Computed values

α-GaPO4 in P3121, +3.6% biaxial strain in the (0001) plane, other dimensions held / HSE06@PBE / computed direct band gap: 6.790 eV [experimental value: unstrained GaPO4 (P3121): band gap = 7.1 eV]
anti-CdCl2-type cesium monoxide, +2% biaxial strain in the (0001) plane / WC / computed direct band gap: 1.425 eV [experimental value: unstrained Cs2O (R-3m): smallest direct gap = 2.2 eV (powder, 4.2 K, optical absorption)]
rhombohedral BaTiO3 in R3m, -1% biaxial strain in the (0001) plane / GW (G0W0@LDA) / computed direct band gap: 4.130 eV [experimental value: unstrained BaTiO3 (tetragonal, P4mm): smallest direct gap = 3.05 eV (single crystal, 298 K, from k^2 extrapolation, optical absorption edge)]
BaH2 in P42/mnm / PBE+D3(BJ) / computed direct band gap: 1.941 eV